Computed values

AuCu2Li (I-4m2) by HSE06 => density of states within about 0.2 eV of the Fermi level 0.228 states/eV per atom, mean Fermi velocity 11.67 10⁵ m/s
Pt (R-3m) by PBEsol+SOC => density of states within about 0.2 eV of the Fermi level 1.662 states/eV per atom
Cs2HgSe2 (C2/m) by evGW0@r2SCAN => computed band gap 3.6 eV [experiment: Cs2HgSe2 (Pbam): optical gap = 3.0 eV (at an unstated temperature, by diffuse reflectance, on a powder)]
NaCuCdS2 (P3m1), under 6 GPa pressure by LDA => computed smallest direct gap 0.275 eV
NiCu4Ag2In2 (C2/m), fixed AuCu4Ag2In2 cell by r2SCAN => density of states within about 0.2 eV of the Fermi level 0.380 states/eV per atom
KSrSb (P6_3/mmc) by SCAN+rVV10 => volume 35 Å³/atom
Pt4Cu3Al (I4/mmm), +2% (001) biaxial strain by PBEsol => density of states within about 0.2 eV of the Fermi level 0.357 states/eV per atom, energy relative to the unstrained cell 2.995 meV/atom, mean in-plane stress, positive in tension 1.886 GPa
tetragonal SrHfO3 (I4/mcm) by HSE06 => computed smallest direct gap 5.704 eV, hole mass (harmonic mean over directions) 2.014 m_e [experiment: SrHfO3 (Pnma): band gap = 6.1 eV (film, spectroscopic ellipsometry)]
CrNb2AlC3 (R3m) by PET-OMat-S (machine-learned potential) (remark: without LO-TO splitting) => highest zone-center phonon 713 cm-1
TaSSe, sheet by r2SCAN => lowest optical phonon at the zone centre (negative if imaginary) 161.5 cm⁻¹
AuHSe (P-1) by RPA@r2SCAN (remark: doubtful: it includes the strain energy of another functional's geometry) => formation energy 0.2 eV/atom
Ba2UMnS6 (Fm-3m), uniaxial strain ε = +0.5% along [110] by TASK => largest spin moment on one atom 4.193 μB